First-principles data

GGA-PBE predicts that vacancy-ordered double perovskite SnCs2Cl6 ((110) plane strained biaxially by -2%) has a calculated smallest valence-to-conduction band gap at the same k-point of 2.601 eV. Measurements on unstrained SnCs2Cl6 (Fm-3m) find an optical gap of 4.66 eV (diffuse reflectance).